{"formula": "C54 titanium disilicide", "case": "+1.5% [010] uniaxial strain", "xc": "PET-OMat-S (machine-learned potential)", "volume per atom [Å3/atom]": 14, "observed": "unstrained TiSi2 (Fddd): volume = 14.14 Å³/atom (diffraction)"}